Q: What does r²SCAN give for monoclinic KV2Br5Cl (#8)?
A: The mean density of states in a window of roughly ±0.4 eV centred on E_F is 0.434 states/eV per atom, the spin polarization P close to the Fermi level is 100 %, the maximum atom-resolved spin moment is 2.327 μ_B and the energy relative to the composition-weighted average of KV2Cl6 and KV2Br6 in their P-31m forms is -5.554 meV per atom.

Task: estimate the DFT-LDA result for Ta3ZnC2 (P63/mmc).
Answer: mean density of states in a window of roughly ±0.4 eV centred on E_F 0.397 states/eV per atom

Task: estimate the GGA-PBEsol result for Ir substituting for Pt in Pt2NiZn (I4/mmm) (1 in 16).
Answer: substitution energy 0.72 eV

Q: What does vdW-DF3-opt2 give for orthorhombic Y3Mn2Ge7 (#65)?
A: The mean density of states in a window of roughly ±0.4 eV centred on E_F is 0.581 states/eV per atom.

Task: estimate the r²SCAN result for the (10-10) facet of corundum-type In2S3 (7.6 Å film).
Answer: surface energy σ 0.33 J m-2

Task: estimate the GGA-PBEsol result for a (10-11) film of BaGa3 (about 7 Å thick, with Al for the outermost Ga).
Answer: work function φ 3.58 eV

Q: What does HSE give for tetragonal TiSiSb (#129)?
A: The calculated energy band gap is 0.00 eV.

Q: What does DFT-LDA give for the (101) facet of tetragonal HfCoGe2 (#129) (10.4 Å film)?
A: The mean density of states in a window of roughly ±0.2 eV centred on E_F is 0.660 states/eV per atom.

Task: estimate the r²SCAN result for the (001) facet of monoclinic Na2TiO3 (#15) (5.0 Å film).
Answer: E_vac − E_CBM 0.84 eV

Task: estimate the PET-MAD-S 1.6+D3(BJ) (machine-learned potential) result for Ga_Al in orthorhombic In2AlBP4 (#38) (1 in 4).
Answer: substitution energy 0.39 eV

Task: estimate the PET-OMAD-S (machine-learned potential) result for V_Mo× in hexagonal ZrWMo2S8 (#187) (36-atom cell, from the pure elements) (remark: doubtful: it includes the strain energy of another functional's geometry).
Answer: ΔE_f 6.36 eV

Task: estimate the HSE result for P substituting for Se in CaLaSe2 (I41/amd) (1 in 16) (remark: doubtful: it includes the strain energy of another functional's geometry).
Answer: substitution energy 0.63 eV

As measured, Ga2Te5 (I4/m) has a smallest direct gap of 1.36 eV (film, optical absorption corrected for scattering).
Task: estimate the WC result for Ga2Te5 (I4/m).
Answer: calculated widest DOS gap near the Fermi level E_F 1.027 eV and calculated HOMO-LUMO gap 1.027 eV

Task: estimate the GGA-PBEsol result for the (100) facet of tetragonal UAsS (#139) (3.8 Å film).
Answer: mean nearest-neighbour (NN) spacing 2.683 Å, slab thickness between the outermost nuclei 4.266 Å and shortest interatomic contact 2.658 Å

Q: What does HSE give for the (001) facet of tetragonal Ta2Rh2In (#139) (8.4 Å film) (remark: doubtful: it includes the strain energy of another functional's geometry)?
A: The surface energy σ is 4.04 J m-2.

Q: What does r²SCAN give for the (11-20) surface of Hf4AuZnN2 (P-6m2) (4.8 Å film)?
A: The mean nearest-neighbour (NN) spacing is 2.277 Å, the slab thickness between the outermost nuclei is 3.797 Å and the shortest interatomic contact is 2.073 Å.